formula	space group	functional	mean atomic volume [Å³/atom]	observed
Au₂Hf₂Mg	P4/mbm	DFT (r2SCAN)	20.0	-
RuMg₆Te₂	P6̄2m	DFT (r2SCAN)	22.6	-
Ca₂BaF₇	C2/m	DFT (r2SCAN)	14.2	-
CePd2Al3	P6/mmm	DFT (r2SCAN)	18.1	volume = 18.08 Å³/atom (diffraction)
La₂I₅	P2₁/m	r²SCAN+rVV10	40.0	volume = 39.52 Å³/atom (293 K, diffraction)
Ag2Cr3NbS8	P1	DFT (r2SCAN)	20.8	-
ordered SrZr₀.₂Ti₀.₈O₃	Cmmm	DFT (r2SCAN)	12.4	-
Ga₄Pt₂PdBa	R3̄m	DFT (r2SCAN)	19.6	-